1. Nb5Te4 (I4/m), pH: 7: a Pourbaix diagram (r2SCAN, with tabulated energies of ions and oxides) driving force to decompose in water at pH 7 and 1.23 V 6.42 eV per atom, share of its atoms other than O and H that dissolve or leave as gas at pH 7 and 1.23 V 44 %, volume of the solids with oxygen that it turns into at pH 7 and 1.23 V, over its own 1.1